When KInO2 in P63/mmc, No. 194 ((11-20) plane strained biaxially by +2%) is calculated with DSH, the calculated Eg is 4.94 eV. When ordered Mg0.25Zn0.75S in Amm2, No. 38 is calculated with HSE06, the calculated Eg is 3.52 eV. In experiments on Mg0.25Zn0.75S (alloy, P63mc), the band gap is 3.95 eV (film, 300 K, optical transmission). When Bi2ScAlO6 in R3, No. 146 is calculated with LDA, the calculated Eg is 2.75 eV. When ZnCdO2 in I-42d (at 12 GPa) is calculated with HSE06, the calculated Eg is 1.54 eV.